Computed values

When YPb3 (space group Pm-3m) is calculated with mBEEF, the V/N is 28.3 Å^3/atom. In the lab, YPb3 (Pm-3m) shows a volume of 27.89 Å³/atom (diffraction).

When Hg₃Pt₃Sc₂Zr (space group Amm2) is calculated with HSE12, the V/N is 19.2 Å^3/atom.

When C₃H₅AuClN (space group P2₁/m) (at 1 GPa) is calculated with HSE06+D3(BJ), the V/N is 11.4 Å^3/atom.

When As₂TiW (space group Pmc2₁) is calculated with PET-OMat-S (machine-learned potential), the V/N is 16.9 Å^3/atom.

When CaPbMo2O8 (space group I-4) is calculated with DFT (PBEsol), the V/N is 13.8 Å^3/atom.

When Zn4C (space group Pm-3m) is calculated with vdW-DF-cx, the V/N is 14.0 Å^3/atom.

We ran r2SCAN+rVV10 on IOV (space group P2/c) and found that its V/N is 20.6 Å^3/atom.

We ran mBEEF on Cu₂Pt (space group P-3m1) and found that its V/N is 12.7 Å^3/atom.

When Au₃Mg (space group I4/mmm) (+2% uniaxial strain along [001]) is calculated with EAM (force field), the V/N is 17.6 Å^3/atom. In the lab, unstrained Au3Mg (Cmcm) shows a volume of 16.92 Å³/atom (diffraction).

When MnBr3 (space group R-3) (spins alternating (10-10) planes) is calculated with optPBE-vdW, the V/N is 28.8 Å^3/atom.

We ran AM05 on NiGe (nickel germanide) (space group P6₃/mmc) and found that its V/N is 13.5 Å^3/atom. Measurements on NiGe (Pnma) find a volume of 13.40 Å³/atom (diffraction).

When Pb₃Se₄Sn (space group I4/mmm) is calculated with DFT (r2SCAN), the V/N is 29.0 Å^3/atom.